## LiRuCuSi in P4₂/mmc
r2SCAN meta-GGA results
density: 7.16 g/cm³
energy above competing phases: 26 meV/atom
cohesive energy: 4.48 eV/atom
states at Fermi level: 0.28 per eV per atom

## Nb2O4BrF in Cm
HSE06 hybrid DFT results
calculated least direct gap: 2.86 eV

## Nb₄ZnC₃ in R-3m
r2SCAN meta-GGA results
net magnetic moment: 0.00 μB/atom

## Li₆MgO₄ in P4₂/nmc, temperature: 300, bands: hse06, carriers: holes, doping: 19
AMSET (r2SCAN's bands fitted to HSE06's, with spin-orbit coupling) results
share of polar phonons in the pure crystal's scattering of holes at 300 K: 82 %
rate at which polar phonons scatter holes in the pure crystal at 300 K: 84.7 per ps
Seebeck coefficient with 10¹⁹ holes per cm³ at 300 K by AMSET: 501 μV/K

## LiAsSe2 in Cc
r2SCAN+rVV10 results
calculated Kane energy of the transition across the least direct gap: 1.15 eV
calculated height of the onset of absorption above the band gap: 0.15 eV

## tetragonal PdBi₂
r2SCAN, from the Fermi surface results
mean plasma frequency: 6.27 eV

## Na₂MgTiS₄ in Pc
r2SCAN meta-GGA results
formation energy: -1.49 eV/atom

## Ca4SmO(BO3)3 in Cm
r2SCAN meta-GGA results
remark: without LO-TO splitting
highest zone-center phonon frequency: 1349 cm-1

## MgPdPt in Cmmm
r2SCAN meta-GGA results
formation energy: -0.65 eV/atom

## Ba₂HfPoO₆ in Fm-3m
HSE06 hybrid DFT results
net magnetic moment: 0.00 μB/atom

## Li₁₂BaGe₄ in Im-3
r2SCAN meta-GGA results
remark: the magnetic order is undecided
largest atomic moment: 0.09 μB
magnetisation: 0.03 T
size of the spin polarisation at Fermi level: 39 %
lead of parallel spins over the best other order: 3 meV per magnetic atom

## In₂Te₃Se₂ in Cmc2₁
r2SCAN+rVV10 results
volume: 32.4 Å³/atom

## Tl3(TeO3)F in R3
r2SCAN+rVV10 results
net magnetic moment: 0.00 μB/atom

## Rb₃TlF₆ in R-3
r2SCAN meta-GGA results
volume: 20.9 Å³/atom
experimental value: Rb3TlF6 (I4/mmm): volume 20.11 Å³/atom (diffraction)

## Pb3Zr2TiO9 in P3m1
HSE06 hybrid DFT results
formation energy: -2.47 eV/atom

## KGaCl4 in Pnna
r2SCAN meta-GGA results
highest vibration at Γ, without the longitudinal shift: 384 cm⁻¹
strongest Raman line between 120 and 400 cm⁻¹: 338 cm⁻¹
scattering efficiency of the strongest Raman line between 120 and 400 cm⁻¹: 114.4 10⁻⁹ per cm and steradian
scattering efficiency of all the Raman lines between 120 and 400 cm⁻¹, longitudinal ones aside: 220.1 10⁻⁹ per cm and steradian
share of the strongest Raman line between 120 and 400 cm⁻¹ in the spectrum's area: 38 %

## NiPtInSb in P3m1
r2SCAN meta-GGA results
volume: 18.7 Å³/atom

## CaPtGe₂ in Cmcm
r2SCAN+rVV10 results
highest plasma frequency of any direction: 4.65 eV
difference between the highest and the lowest plasma frequency: 1.72 eV

## ScTiTaO₆ in Pc
r2SCAN meta-GGA results
electronic permittivity: 5.14
lowest optical vibration at Γ: 73 cm⁻¹
highest vibration at Γ, with the longitudinal shift: 856 cm⁻¹
mean frequency of the polar vibrations: 243 cm⁻¹

## Rb2TiAs2 in Ibam
r2SCAN+rVV10 results
volume: 33.4 Å³/atom

## Ba₂Ca(BO₃)₂ in R-3m
HSE06 hybrid DFT results
calculated least direct gap: 6.01 eV

## Li₂CuZn₃ in P-3m1
PBEsol, Reuss's bound at 300 K results
Reuss bulk modulus at 300 K by PBEsol: 61 GPa

## BaVO₃F in Pnma
r2SCAN meta-GGA results
highest vibration at Γ, without the longitudinal shift: 950 cm⁻¹
strongest Raman line between 120 and 400 cm⁻¹: 290 cm⁻¹
scattering efficiency of the strongest Raman line between 120 and 400 cm⁻¹: 269.8 10⁻⁹ per cm and steradian
scattering efficiency of all the Raman lines between 120 and 400 cm⁻¹, longitudinal ones aside: 987.6 10⁻⁹ per cm and steradian
share of the strongest Raman line between 120 and 400 cm⁻¹ in the spectrum's area: 6 %

## LaB₂N₃ in P6₃/mcm
HSE06 hybrid DFT results
calculated least direct gap: 2.58 eV

## Rb6CdP in P3m1
r2SCAN meta-GGA results
volume: 63.5 Å³/atom

## PbFCl-type bismuth oxybromide
r2SCAN+rVV10 results
density-of-states mass of the electrons: 0.46 mₑ
electron mass in the lightest direction: 0.27 mₑ
electron mass in the heaviest direction: 1.37 mₑ
electrons' distance to the next band at their edge: 0.45 eV
density-of-states mass of the holes: 3.36 mₑ
hole mass in the lightest direction: 0.87 mₑ

## La₃Pt₄ in R-3
r2SCAN meta-GGA results
density: 12.17 g/cm³
energy above competing phases: -4 meV/atom
cohesive energy: 6.16 eV/atom
states at Fermi level: 0.46 per eV per atom

## NaCrTe₂ in P-3m1
r2SCAN meta-GGA results
density: 5.20 g/cm³
energy above competing phases: -48 meV/atom
cohesive energy: 3.04 eV/atom

## Sr₂PdC₃ in P3m1
PBEsol, harmonic results
lowest optical phonon at Γ (negative if imaginary) by PBEsol: 32 cm⁻¹
highest phonon at Γ without the LO shift by PBEsol: 1497 cm⁻¹
lowest phonon among the waves that double the cell (negative if imaginary) by PBEsol: 12 cm⁻¹
most imaginary phonon (negative, or 0 if there is none) by PBEsol: 0 cm⁻¹
top of the phonon spectrum by PBEsol: 1497 cm⁻¹
mean phonon frequency by PBEsol: 477 cm⁻¹

## Sc₃AuBe₃Si₂ in P-62m
r2SCAN meta-GGA results
phonon-limited resistivity at 300 K: 17.1 μΩ cm

## ZrNF (zirconium nitride fluoride) in R-3m
r2SCAN meta-GGA results
change of the mean refractive index with pressure: 2.20 10⁻³ per GPa
largest stress-optic coefficient: 7.7 per TPa
largest acousto-optic figure of merit for longitudinal sound: 2.10 10⁻¹⁵ s³/kg
largest Brillouin figure n⁷p²/ρv: 181.8 10⁻⁹ m² s/kg

## Mg(SCN)₂ (magnesium thiocyanate) in C2/m
r2SCAN+rVV10 results
calculated least direct gap: 4.72 eV